{"formula": "ScAu2", "sg": "No. 139", "xc": "BEEF-vdW", "volume [Å³ per atom]": 19.2}
{"formula": "cubic CaTiO3", "sg": "Pm-3m", "experimental value": "CaTiO3 (Pnma): volume = 11.18 Å³/atom (diffraction)", "xc": "PBE+D3", "volume [Å³ per atom]": 11.5}
{"formula": "FeTe2O5Br", "sg": "No. 14", "experimental value": "volume = 16.67 Å³/atom (291 K, diffraction)", "xc": "HSEsol", "volume [Å³ per atom]": 16.4}
{"formula": "type-II clathrate Na3Si17", "xc": "BEEF-vdW", "volume [Å³ per atom]": 20.1}